Task: estimate the r²SCAN+rVV10 result for Cs3Tl7Bi4 [Immm].
Answer: volume 37 Å³ per atom

Task: estimate the r2SCAN result for BiPt2Te3 [P-3m1].
Answer: volume 26 Å³ per atom

Q: What does r²SCAN+rVV10 give for CuHg2BS4 [I-4]?
A: The volume is 19 Å³ per atom.

Task: estimate the r²SCAN+rVV10 result for Na2PbO2 [Pbcn].
Answer: volume 17 Å³ per atom

Task: estimate the r2SCAN result for Zr4CoN2 [Cmcm].
Answer: volume 15 Å³ per atom

Task: estimate the r2SCAN result for TiReSi [P-62m].
Answer: volume 14 Å³ per atom

Q: What does r²SCAN+rVV10 give for ordered Sb2Te1.5Se1.5 [P2_1/m]?
A: The volume is 31 Å³ per atom.

Task: estimate the r2SCAN result for V5InC2 [Immm].
Answer: volume 12 Å³ per atom

Measurements on Mg2GeO4 (Fd-3m) find a volume of 10.01 Å³/atom (diffraction).
Task: estimate the r²SCAN0 result for Mg2GeO4 [Cmc21].
Answer: volume 9 Å³ per atom

Task: estimate the r²SCAN+rVV10 result for CsCdIn3 [I4mm].
Answer: volume 31 Å³ per atom

Q: What does r²SCAN+rVV10 give for AgCN [R3m]?
A: The volume is 17 Å³ per atom.

Q: What does r2SCAN give for Zr2NbGe2 [P4/mbm]?
A: The volume is 18 Å³ per atom.

Task: estimate the r2SCAN result for Hf6NiAl2 [P-62m].
Answer: volume 19 Å³ per atom

Task: estimate the r2SCAN result for TcAl [P4/nmm].
Answer: volume 14 Å³ per atom

Q: What does B3LYP give for ordered Mg0.5Cd0.25Zn0.25O [I-42m]?
A: The volume is 13 Å³ per atom.

Task: estimate the r2SCAN result for Dy2Ni2Cd3 [Cmmm].
Answer: volume 20 Å³ per atom

Task: estimate the HSE06 result for InAlSeS2 [P6_1].
Answer: volume 25 Å³ per atom

Q: What does r2SCAN give for PbDy2Te4 [P2/m]?
A: The volume is 36 Å³ per atom.

Task: estimate the r2SCAN result for Zr2ZnSb3 [P-4m2].
Answer: volume 23 Å³ per atom

Task: estimate the r2SCAN result for HgTl2O [R3m].
Answer: volume 25 Å³ per atom

Task: estimate the r2SCAN result for SrZn2O3 [Immm].
Answer: volume 12 Å³ per atom

Q: What does r2SCAN give for LaPtAl4 [Pmma]?
A: The volume is 19 Å³ per atom.

Task: estimate the r²SCAN+rVV10 result for Ga2Ge4O11 [P-1].
Answer: volume 14 Å³ per atom

Q: What does r2SCAN give for Zr4AlN2 [Cmcm]?
A: The volume is 16 Å³ per atom.